crystal, space group, system, method, calculated band gap [eV], expt.
phenacite-type trigermanium tetranitride(0001), -, 4.7 Å film, HSE06@PBE, 1.25, -
zinc blende tin monocarbide(110), "F4̄3m, no. 216", "10.7 Å film, hydrogen-capped", WC, 1.75, -
AuCu5, -, "(001) film, about 13 Å thick ({111} on the underlying cubic axes), with Zn for the outermost Cu", DFT-PBEsol, 0.00, -
InGaPAs, Cm, "(010) surface, 6.2 Å film", DFT-PBE, 1.04, -
NiAs-type PtSn(112̄0), "P6₃/mmc, no. 194", 4.1 Å film, DFT-PBEsol, 0.00, "bulk PtSn (B8_1, P63/mmc): band gap = 0 eV (a metal, no gap)"
rhombohedral ordered GaTe₀.₅Se₀.₅, "R3m, no. 160", "freestanding sheet, 1 layer", PBEsol+D3, 1.29, "GaTe0.5Se0.5 (alloy, monoclinic, C2/m): band gap = 1.8 eV (nanostructure, photoluminescence)"
ferroelectric LiNbO3, R3c, -, DFT-PBEsol, 3.48, band gap = 3.97 eV (optical absorption edge)
trigonal Cs₂PtC₂(112̄0), "P3̄m1, no. 164", 11.5 Å film, PW91, 0.64, -